Simulation summary

According to HSE06, HgZn4Te5 (space group R3m) (ε = +3% along [1-100], all other strain components zero) has a calculated energy band gap of 1.12 eV.
According to HSE12+SOC, WVSiGe3 (space group Amm2) has a calculated energy band gap of 0.00 eV.
At the optB86b-vdW level, LuNbS4 (space group C2/c) shows a calculated energy band gap of 0.23 eV.
According to HSE06, Cs2TlVSe4 (space group I-42m) (uniaxially strained by -2.25% along [110]) has a calculated energy band gap of 2.55 eV.
According to DD-RSH-CAM, CsRbLa2O4 (space group P-6m2) has a calculated energy band gap of 5.66 eV.
According to HSE06, CaZnOS (space group P63mc) has a calculated energy band gap of 4.07 eV. As measured, it has a band gap of 4.27 eV (powder, diffuse reflectance).
According to HSE06, TiV2CN2 (space group P-3m1) (on the lattice of TiNb2CN2) has a calculated energy band gap of 0.00 eV.
According to rev-vdW-DF2, CuGaW2O6 (space group R3) (+1.6% equibiaxial strain in (0001)) has a calculated energy band gap of 0.00 eV.
At the HISS level, Fr2CuAgSO3 (space group Cm) shows a calculated energy band gap of 2.85 eV.
According to B3PW91, HfNI (space group P4/nmm) has a calculated energy band gap of 3.29 eV.
At the r2SCAN+rVV10 level, SrPbCd2O2S2 (space group P3m1) (lattice fixed to that of SrPbZn2O2S2) shows a calculated energy band gap of 2.08 eV.
At the Hartree-Fock level, Ga2Al5As2Sb5 (space group R3m) (+2.4% uniaxial strain along [0001], other dimensions held) shows a calculated energy band gap of 6.02 eV.